1. AlZnMn2 (space group P4/mmm, tetragonal): PET-OMat-S (machine-learned potential) volume 13.4 Å³/atom
2. RbFe2Bi2 (space group I4/mmm): PBEsol volume 24.4 Å³/atom
3. Al2In2As2SbP (space group Pm, monoclinic): LDA volume 25.4 Å³/atom
4. In4Se3S (space group Pm): PBEsol volume 25.0 Å³/atom
5. ZrSc2CaO6 (space group P21/c, monoclinic): PET-OMat-S (machine-learned potential) volume 13.0 Å³/atom
6. FeB (space group Pnma, orthorhombic): PET-OMat-S (machine-learned potential) volume 8.0 Å³/atom [expt.: volume = 8.23 Å³/atom (300 K, diffraction)]
7. CdBiS2Br (space group C2/m): PBE volume 26.0 Å³/atom [expt.: volume = 24.94 Å³/atom (293 K, diffraction)]
8. MnLi6Cl8 (space group Fm-3m, cubic): r2SCAN+rVV10 volume 17.7 Å³/atom
9. zinc-blende CdS (space group F-43m): PBE+D4 volume 25.6 Å³/atom [expt.: volume = 24.81 Å³/atom (diffraction)]
10. Zr3HfSi3Ge (space group Pm, monoclinic): PET-OMAD-S (machine-learned potential) volume 17.4 Å³/atom
11. Al3P2As (space group Cm): PET-MAD-S 1.6+D3(BJ) (machine-learned potential) volume 21.0 Å³/atom
12. TiGe2O6 (space group C2, monoclinic): rigid-ion Morse (force field) volume 17.6 Å³/atom